compound, space group, system, functional, remark, volume [Å³/atom], measured
Ba2TlSbO6, Fm-3m, -, DFT-r2SCAN, -, 14.9, -
LiLuS2, R-3m, -, TM, -, 18.7, -
defect chalcopyrite HgIn2Te4, -, -, PBEsol+D3, -, 33.3, volume = 33.81 Å³/atom (diffraction)
LiCoC2O6, R-3, -, DFT-r2SCAN, -, 8.5, -
Ag2Cu2O3, I41/amd, 3 GPa, DFT-r2SCAN, -, 12.9, Ag2Cu2O3 (I41/amd) at ambient pressure: volume = 13.22 Å³/atom (diffraction)
Mg2Hg3Zn2Te7, R3m, -, SevenNet-0 (machine-learned potential), -, 34.0, -
WMo2Ru3, P-6m2, -, SevenNet-0 (machine-learned potential), -, 15.0, -
LaCrH6, R-3m, -, DFT-HSE06, not the ground state, 9.6, -
Ag2SnS2Te, Cmc21, uniaxial strain ε = +1.5% along [100], DFT-PBEsol, -, 26.3, -
Mg3Pd4In2, P-3m1, -, MACE-MPA-0 (machine-learned potential), -, 17.5, -
Heusler TiNi2Al, -, -, DFT-r2SCAN, -, 12.5, -
Ca2SiO4, P21/m, -, MACE-MPA-0+D3(BJ) (machine-learned potential), -, 13.1, Ca2SiO4 (P21/c): volume = 12.24 Å³/atom (diffraction)
In2Ga3P2Sb3, R3m, -, DFT-PBEsol, -, 27.3, -
RbKLi2Cd2Te4, C222, -, MACE-MPA-0 (machine-learned potential), -, 33.4, -
Ga2Al5As4Sb3, R3m, -, DFT-r2SCAN, -, 25.5, -
GeSi5, P3m1, -, DFT-r2SCAN, -, 20.5, -